Computed values

Ga₃AlNAs₃ (Pm), under biaxial strain of +1% in the (001) plane, other dimensions fixed | GFN1-xTB (tight binding) (remark: without LO-TO splitting) | maximum zone-center phonon frequency (no LO-TO splitting) 363 cm^-1
Rh₂In₂Sn (P3̄m1), (0001) in-plane biaxial strain of -1.5% | HSEsol (remark: without LO-TO splitting) | maximum zone-center phonon frequency (no LO-TO splitting) 221 cm^-1
CuPt₄ (I4/m), (001) in-plane biaxial strain of +0.8% | DFT-r2SCAN (remark: without LO-TO splitting) | maximum zone-center phonon frequency (no LO-TO splitting) 180 cm^-1
Mg₂Cd₃SeTe₄ (R3m), (101̄0) in-plane biaxial strain of +1.6% | PET-MAD-S 1.6 (machine-learned potential) (remark: without LO-TO splitting) | maximum zone-center phonon frequency (no LO-TO splitting) 298 cm^-1
AuSi (Immm) | DFT-r2SCAN (remark: without LO-TO splitting) | maximum zone-center phonon frequency (no LO-TO splitting) 416 cm^-1
Lu₂ZnTiO₆ (R3̄), in the La₂ZnTiO₆ lattice | r2SCAN+D3(BJ)-ATM (remark: without LO-TO splitting) | maximum zone-center phonon frequency (no LO-TO splitting) 670 cm^-1
B₂NP (P4̄m2), 6 GPa | DFT (LDA) (remark: without LO-TO splitting) | maximum zone-center phonon frequency (no LO-TO splitting) 951 cm^-1
Hg₂Mg₂Se₃Te (P4̄m2), (100) in-plane biaxial strain of +1.6% | PET-MAD-S 1.6 (machine-learned potential) (remark: without LO-TO splitting) | maximum zone-center phonon frequency (no LO-TO splitting) 296 cm^-1
AlB2-type titanium diboride | DFT (LDA) (remark: without LO-TO splitting) | maximum zone-center phonon frequency (no LO-TO splitting) 911 cm^-1
Mg₅Sc₃ (I4/mmm) | DFT-PBEsol (remark: without LO-TO splitting) | maximum zone-center phonon frequency (no LO-TO splitting) 264 cm^-1
scheelite-type calcium tungstate, +3% [001] uniaxial strain | DFT-HSE06 (remark: without LO-TO splitting) | maximum zone-center phonon frequency (no LO-TO splitting) 947 cm^-1 [measured: unstrained CaWO4 (scheelite, I41/a): highest zone-centre phonon 912 cm⁻¹ (quoted from earlier observation)]
Pt₂CuIn (Pmmm) | DFT-PBEsol (remark: without LO-TO splitting) | maximum zone-center phonon frequency (no LO-TO splitting) 195 cm^-1
MgCd5S6 (Cm) | DFT-r2SCAN (remark: without LO-TO splitting) | maximum zone-center phonon frequency (no LO-TO splitting) 336 cm^-1
In₃Al₄P₇ (R3m), in the In₃Al₄As₇ lattice | DFT-r2SCAN (remark: without LO-TO splitting) | maximum zone-center phonon frequency (no LO-TO splitting) 423 cm^-1
PtRuCuAl₃ (Pmm2) | DFT-PBEsol (remark: without LO-TO splitting) | maximum zone-center phonon frequency (no LO-TO splitting) 363 cm^-1
4H-germanium, -1.6% [112̄0] uniaxial strain | DFT (LDA) (remark: without LO-TO splitting) | maximum zone-center phonon frequency (no LO-TO splitting) 293 cm^-1 [measured: unstrained Ge (Fd-3m): highest zone-centre phonon 301 cm⁻¹ (Raman spectroscopy)]
Pd₇Sn (Fm3̄m) | DFT-PBEsol (remark: without LO-TO splitting) | maximum zone-center phonon frequency (no LO-TO splitting) 228 cm^-1
Cu₂HgSiSeS₂Te (Cm), -1% [100] uniaxial strain | SevenNet-l3i5 (machine-learned potential) (remark: without LO-TO splitting) | maximum zone-center phonon frequency (no LO-TO splitting) 448 cm^-1
Na6OPo2 (P-3m1) | PET-MAD-S 1.6 (machine-learned potential) (remark: without LO-TO splitting) | maximum zone-center phonon frequency (no LO-TO splitting) 355 cm^-1
In2Te2BrI (Cm) | DFT (LDA) (remark: without LO-TO splitting) | maximum zone-center phonon frequency (no LO-TO splitting) 223 cm^-1
InGa₃P₄ (R3m), in the InGa₃As₄ lattice | DFT-r2SCAN (remark: without LO-TO splitting) | maximum zone-center phonon frequency (no LO-TO splitting) 337 cm^-1
Cd₂Sc₂O₅ (R3m) | DFT-r2SCAN (remark: without LO-TO splitting) | maximum zone-center phonon frequency (no LO-TO splitting) 597 cm^-1
MgHgS₂ (R3̄m) | PET-OMAD-S (machine-learned potential) (remark: without LO-TO splitting) | maximum zone-center phonon frequency (no LO-TO splitting) 377 cm^-1
Ga2NSb (Pmc21), at 4 GPa | DFT-PBEsol (remark: without LO-TO splitting) | maximum zone-center phonon frequency (no LO-TO splitting) 586 cm^-1